First-principles data

formula  symmetry  case  functional  remark  calculated smallest direct gap [eV]  expt.
HgIn2S4  I-4  -  SCAN  -  1.465  HgIn2S4 (Fd-3m): smallest direct gap 1.75 eV (optical reflection)
CaCdZnO<sub>3</sub>  P3m1  -  HSE06 hybrid DFT  -  2.009  -
Ga3AlB2N6  Amm2  at 2 GPa  r2SCAN+rVV10  -  2.394  -
antiperovskite Ca<sub>3</sub>SbN  -  +2% uniaxial strain parallel to [110]  PW91  -  0.420  -
B1 yttrium nitride  -  -  optB88-vdW  -  0.625  smallest direct gap 1.45 eV (powder, optical absorption edge)
Sr3SiSe  P3m1  at 1 GPa  DFT (PBEsol)  -  0.469  -
ScTeCl  -  sheet, +2.4% uniaxial strain in its plane, at right angles to a shortest lattice vector  DFT-LDA  -  2.141  -
GaSe  -  sheet, +2.4% biaxial strain in its plane  HSE06@PBE  -  2.487  -
Cs4GaNbBr12  R-3m  +1% uniaxial strain along [1-100]  HSE06@PBE  -  1.836  -
molybdenum sulfide selenide  P-3m1  (0001) plane strained biaxially by +3.6%  GFN1-xTB (tight binding)  doubtful: it relaxed to a cell whose proportions differ from the given one's by over 8%  0.939  -
Cs2ClBr  P4/mmm  +3% biaxial strain in the (001) plane, other dimensions held  r2SCAN meta-GGA  -  5.084  -
Zn<sub>2</sub>HfSnO<sub>6</sub>  P2<sub>1</sub>/c  (010) plane strained biaxially by +3%  HSE06@PBE  -  3.740  -
CdZnGa4O8  F-43m  on the lattice of CdZnAl4O8  DFT (PBEsol)  -  2.535  -
A-type lutetium oxide  -  -  GW (G₀W₀@PBE)  doubtful: the result may have an error that comes from the set-up or the analysis  4.198  Lu2O3 (Ia-3): band gap 5.5 eV (optical edge)
Na<sub>2</sub>In<sub>2</sub>GeS<sub>6</sub>  Cc  +2.25% strain along the [100] axis, no transverse cell relaxation  HSE06@PBE  -  3.155  unstrained Na2In2GeS6 (Cc): band gap 3.17 eV (powder, 298 K, UV-vis diffuse reflectance)
TiSnS4  Pc  +2.4% biaxial strain in the (001) plane  HSE06 hybrid DFT  doubtful: the k-points may have missed a band edge, or a crossing of bands  1.075  -
HfZrTi2O8  P422  -4.5% uniaxial strain along [110]  HSE06 hybrid DFT  -  4.503  -
KLaHf<sub>2</sub>O<sub>6</sub>  Amm2  -  HSE06 hybrid DFT  -  5.397  -
MgCdS<sub>2</sub>  R-3m  (0001) plane strained biaxially by +0.75%  PBE0@PBE  -  3.156  -
Ge3Si3N8  P-6  -1% biaxial strain in the (0001) plane  HSE06@PBE  -  4.673  -
HfPtS<sub>4</sub>  P2/m  -  revTPSS  -  0.979  -
CdZnTe2  I-42d  -  DFT (PBEsol)  -  0.922  -
WMo<sub>3</sub>S<sub>6</sub>Se<sub>2</sub>  Pmm2  +1.2% [100]/[001] shear strain  HSE06@PBE  -  1.769  -
Ga3AlAs4  P-4m2  +2% biaxial strain in the (001) plane, other dimensions held  DFT (PBEsol)  -  0.365  Ga0.75Al0.25As (alloy, F-43m): band gap 1.81 eV (film, 300 K, direct, reflectivity)
In<sub>2</sub>ScAlN<sub>4</sub>  I-42m  same cell size and shape as In<sub>2</sub>GaAlN<sub>4</sub>  vdW-DF-cx  -  1.758  -
CdGeSb₂Se₅  #156  (0001)-plane biaxial strain: +1%  HSE06@PBE  doubtful: the step to a band edge, which was taken from another method's bands, may not hold here  0.470  -
Sr<sub>2</sub>H<sub>2</sub>ClBr  P4mm  -  DFT (PBEsol)  -  3.673  -
WMoS2Se2  P3m1  -  DFT (PBE)  -  0.971  WMoS2Se2 (alloy, P63/mmc): optical gap 1.74 eV (nanostructure, UV-Vis absorbance)
Al<sub>3</sub>PAs<sub>2</sub>  P3m1  same cell size and shape as Ga<sub>3</sub>PAs<sub>2</sub>  HSEsol  -  3.017  -
YScAl2N4  P2/m  -  revPBE  -  0.678  -
cubic tin telluride  -  -  DFT-LDA  doubtful: the gap is so narrow that the bands may be crossed or inverted  0.096  band gap 0.18 eV (NaCl type, 300 K)
Ag<sub>2</sub>Al<sub>2</sub>SeS<sub>3</sub>  C2  (001) plane strained biaxially by +1.5%  DFT (PBEsol)  -  1.561  -